At the EAM (force field) level, Co6MoTa (space group P4/mmm) shows a V/N of 12.3 Å³/atom. At the PBEsol level, luzonite-type In0.75Ga0.25As (space group P-43m) shows a V/N of 26.8 Å³/atom. At the PBEsol level, HfSiO4 (space group P-6m2) shows a V/N of 22.9 Å³/atom. Experimentally, HfSiO4 (I41/amd) has a volume of 10.73 Å³/atom (diffraction). According to SevenNet-0 (machine-learned potential), ordered Si0.5Sn0.5 (space group P6_3mc) has a V/N of 27.7 Å³/atom. According to PBE+D3, ordered Ga0.5Al0.5N (space group Pmc2_1) has a V/N of 11.0 Å³/atom. At the PBE+U level, Pt2EuSe3 (space group P4_12_12) shows a V/N of 26.8 Å³/atom. According to PET-OMat-S (machine-learned potential), Pd3PtGeSi3 (space group Pm) has a V/N of 15.6 Å³/atom. According to MACE-MPA-0 (machine-learned potential), ReW (space group Cmmm) has a V/N of 15.4 Å³/atom. At the MACE-MPA-0 (machine-learned potential) level, fluorite-type CoSi2 ((001) biaxial strain, ε = -1%) shows a V/N of 12.9 Å³/atom. When unstrained CoSi2 (Fm-3m) is measured, the volume is 12.87 Å³/atom (diffraction). At the PBEsol level, ordered In0.2Ga0.2Al0.6P (space group Imm2) ((010) biaxial strain, ε = +1.2%) shows a V/N of 21.7 Å³/atom. At the r²SCAN level, AlYS3 (space group R-3c) (at p = 2.5 GPa) shows a V/N of 18.9 Å³/atom. According to PBE, Os2P2NCl (space group Pc) has a V/N of 14.2 Å³/atom.